We ran DFT-PBEsol on HfSnSi2O8 (Pm) (+3% biaxial strain in (001), no Poisson relaxation) and found that its avg. NN distance r_NN is 1.887 angstrom, its shortest Si–X distance (X in the first shell) is 1.776 angstrom and its maximum distance from Si to its first-shell neighbors is 1.965 angstrom.

We ran HSE06@PBE on Mg3Zn2CdO6 (Pm) (-1.6% uniaxial strain along [010]) and found that its theoretical E_g is 2.8 eV.

We ran PET-MAD-S 1.6 (machine-learned potential) on Ge4S5TeSe2 (Cm) and found that its incompressibility is 52 GPa.

We ran DFT-PBE on AlSb (F-43m) (remark: doubtful) and found that its low-frequency dielectric constant is 13. When it is measured, the static permittivity is 12.04.